Computed values

PbGe [F-43m]
functional: PBE
volume: 34.2 Å³ per atom

SnPtS4 [P2/m]
functional: PBE
electron effective mass: 0.48 electron masses

NiPdPtSi [Pmc21]
functional: RPBE
formation energy: -0.31 eV per atom

GaSBr [Pmmn], -1.2% uniaxial strain along [010]
functional: PBE+D3(BJ)
energy relative to the unstrained cell: 0.643 meV/atom
uniaxial stress, positive in tension: -0.732 GPa

1T-TaS2, at a pressure of 4 GPa
functional: LDA
volume: 16.8 Å³ per atom
measured: TaS2 (Fmm2) at ambient pressure: volume 35.06 Å³/atom (diffraction)

InLiCs2Cl6 [R-3m], +1.6% (0001) biaxial strain, out-of-plane dimension fixed
functional: r²SCAN
mean distance to the nearest neighbour: 2.782 Å
shortest distance from In to its first shell of neighbours: 2.529 Å
longest distance from In to its first shell of neighbours: 2.541 Å

PtVS4 [P2/m], at a pressure of 0.5 GPa
functional: LDA
magnetic moment: 0.18 μB per atom

MoV2TaO6 [R3], uniaxial [0001] strain of +1%
functional: PBE
density of states within about 0.2 eV of the Fermi level: 0.429 states/eV per atom
spin polarisation near the Fermi level: 74.91 %
largest spin moment on one atom: 1.466 μB
energy relative to the unstrained cell: 0.590 meV/atom
uniaxial stress, positive in tension: 2.202 GPa

NbMoRu2 [P4/mmm], +1.5% biaxial strain in the (100) plane
functional: MS2
remark: doubtful
energy relative to the unstrained cell: 10.12 meV/atom

ordered Si0.5Sn0.5 [P63/mmc]
functional: PBEsol
remark: without LO-TO splitting
highest zone-center phonon: 448 cm⁻¹

Sn8AuNi [C222], (001) plane strained biaxially by +3%
functional: PBEsol
density of states within about 0.2 eV of the Fermi level: 0.474 states/eV per atom
mean in-plane stress, positive in tension: 2.943 GPa

LaSi2NbO8 [I-4m2], (001) plane strained biaxially by +2.25%
functional: PET-OMat-S (machine-learned potential)
energy relative to the unstrained cell: 9.832 meV/atom
mean in-plane stress, positive in tension: 5.398 GPa

Na4MgCu [I422]
functional: PET-OMAD-S (machine-learned potential)
volume: 27.6 Å³ per atom

Ru2TiTa [P4/mmm]
functional: PBE
volume: 15.4 Å³ per atom

ordered Mg0.5Hg0.5Se [P3m1], under uniaxial strain of -2.25% in the [1-100] direction, other dimensions fixed
functional: vdW-DF-cx
energy relative to the unstrained cell: 2.759 meV/atom
uniaxial stress, positive in tension: -1.456 GPa

ordered PbS0.5Se0.5 [R-3m]
functional: HSE06@PBE
theoretical band gap: 0.61 eV
measured: PbS0.5Se0.5 (alloy, Fm-3m): band gap 0.33 eV (300 K)